DFT results

[LDA] W2Mo(001) (space group Fmmm), film 6.7 angstroms in thickness: surface formation energy = 3.9 J m-2
[r2SCAN+rVV10] YSb (space group F-43m), La substituting for Y, 1 in 16 (remark: doubtful: it includes the strain energy of another functional's geometry): substitution energy = -0.2 eV
[HSE06@PBE] Cs2PtBr6, (110) film, about 8 Å thick (on the ordered crystal's own axes), with I for the outermost Br: computed min. direct gap = 1.876 eV
[LDA] CrFeAl2 (space group P4/mmm), W substituting for Cr, 1 in 8: substitution energy = 0.3 eV
[HSE] W2MoTe2SSe3, 2D sheet (remark: doubtful): ionization energy = 5.3 eV
[GGA-PBEsol] Cu2As(100) (space group P4/nmm), film 7.5 angstroms in thickness: vacuum work function = 4.9 eV
[LDA] HgGeSb2(11-20) (space group R3m), film 4.5 angstroms in thickness: E_vac − E_CBM = 4.5 eV
[GGA-PBEsol] dhcp metallic silver(0001), film 7.1 angstroms in thickness: vacuum work function = 4.6 eV [expt.: Ag (Fm-3m): work function = 4.52 eV]
[GGA-PBEsol] AlBN2, film, in (11-20) orientation,, ~8 Å thick ({110} of the parent cubic lattice): a-axis length = 4.928 Å, cell parameter along the b axis = 4.951 Å, average distance from each atom to its closest neighbor = 1.594 Å, z_max − z_min of the atomic positions = 7.420 Å
[r2SCAN+rVV10] A15 Mo3Os (space group Pm-3n), Fe dopant on an Os site, 1/8 substitution: DOS within ~0.4 eV of E_F = 0.873 states/eV per atom, spin polarization near the Fermi level = 2.81 %, total magnetization of the cell = 3.025 μ_B, largest on-site spin moment = 2.756 μ_B
[GGA-PBEsol] rock-salt cadmium(II) telluride (space group Fm-3m): volume = 27 Å^3/atom [expt.: CdTe (F-43m): volume = 34.01 Å³/atom (diffraction)]
[GGA-PBEsol] chalcopyrite CGSe(110) (space group I-42d), film 4.0 angstroms in thickness: ionization energy = 5.6 eV
[RPBE] SnGe3SSe3 (space group R3m), neutral Sn-site vacancy, relative to the pure elements, supercell of 32 atoms (remark: doubtful: it includes the strain energy of another functional's geometry): E_f = 0.3 eV
[GGA-PBE] Si5GeN8 (space group R-3m): frequency of the highest optical mode at Γ in the computed cell = 908.4 1/cm, mixing enthalpy with respect to Fd-3m Ge3N4 and Fd-3m Si3N4 = 38.42 meV/atom
[MACE-MPA-0 (machine-learned potential)] CoNiSi4 (space group Pmmn), neutral antisite Co on the Ni sublattice, relative to the pure elements, supercell of 24 atoms: E_f = -0.4 eV
[r²SCAN] LaIrP(110) (space group I41md), film 7.3 angstroms in thickness: DOS within ~0.2 eV of E_F = 0.440 states/eV per atom
[GGA-PBEsol] Rh2O3(III)-type indium sesquioxide, neutral In-site vacancy (site 1 of 2), calculated in a cell of 40 atoms: total magnetization of the cell = 3 μ_B, largest on-site spin moment = 0.736 μ_B
[HSE] HfSn2S5Se (space group P3m1): computed max. energy gap near E_F = 1.360 eV, computed E_gap (HOMO-LUMO) = 1.360 eV
[PBE+D3(BJ)] In3AsSb2 (space group P-3m1), P dopant on an As site, 1/4 substitution (remark: doubtful): DOS within ~0.4 eV of E_F = 0.471 states/eV per atom
[SevenNet-l3i5 (machine-learned potential)] MoVS3Se (space group P3m1), Sc dopant on a vanadium site, 1/4 substitution (remark: doubtful: it includes the strain energy of another functional's geometry): substitution energy = -0.5 eV
[rev-vdW-DF2] TaMoSe2Te2 (space group P-6m2), neutral Te interstitial, 24-atom cell, from the pure elements (remark: doubtful: the cells may differ in a second way, such as a distortion that only some of them made, so their differences needn't come from the stated change): E_f = 3.0 eV
[GGA-PBE] tungstic oxide (WO3) (space group Pm-3m), neutral H at an interstitial site, 32-atom cell, O-rich growth conditions: E_f = 2.5 eV
[GGA-PBEsol] HfNbS4 (space group P-3m1), Sc substituting for Hf, 1 in 4 (remark: doubtful: it includes the strain energy of another functional's geometry): substitution energy = 0.2 eV
[SCAN] Sc5AlN6 (space group P2/m), neutral N vacancy (site 3 of 4), 24-atom cell, from the pure elements (remark: doubtful: it includes the strain energy of another functional's geometry): E_f = 4.0 eV
[GGA-PBE] Ta2WMo2(100) (space group C2/m), film 6.5 angstroms in thickness: DOS within ~0.2 eV of E_F = 1.234 states/eV per atom
[GGA-PBEsol] InSc3O6 (space group R3): a-axis length = 5.364 Å, unit cell dimension c = 14.31 Å
[r²SCAN] Pd2As (space group P31m): a-axis length = 6.683 Å, unit cell dimension c = 3.644 Å
[PBE+D3(BJ)] Cd2PCl (space group P3m1): ΔH_f = -0.3 eV atom⁻¹
[rigid-ion Morse (force field)] Mg3Zn2O5 (space group I4/mmm): volume = 9 Å^3/atom
[AM05] orthorhombic magnesium germanium nitride(100), film 13.7 angstroms in thickness: ionization energy = 4.6 eV
[PET-OMat-S (machine-learned potential)] SnCSi4 (space group P2/c): bulk modulus = 94 GPa
[GGA-PBE] cubic calcium zirconium trioxide (space group Pm-3m): volume = 14 Å^3/atom [expt.: volume = 12.99 Å³/atom (diffraction)]